| formula | symmetry | system | theory | calculated electronic band gap [eV] | lab value |
|---|---|---|---|---|---|
| Ca12Al14O33 | I-4 | on the r2SCAN structure | CAM-B3LYP | 6.06 | Ca12Al14O33 (I-43d): band gap = 6.5 eV (undoped insulator, to cage conduction band) |
| SnP2S6 | R3 | on the r2SCAN+rVV10 structure | evGW0 | 2.58 | band gap = 2.3 eV (layered rhombohedral R3, single crystal, UV-Vis-NIR transmission) |